When NbSe3 [P21/m] is calculated with r2SCAN+rVV10, the V/N is 21.8 Å^3/atom. When NbSe3 (P21/m) is measured, the volume is 21.39 Å³/atom (diffraction).
When a Zr_Ta center in Li5TaO5 [C2/m] is calculated with the study of a defect (r2SCAN, against HSE06's band edges, with one trapped carrier's self-interaction removed), the ΔHf of the defect at EF = E_VBM + Eg/2 in its most favorable growth limit is -0.15 eV.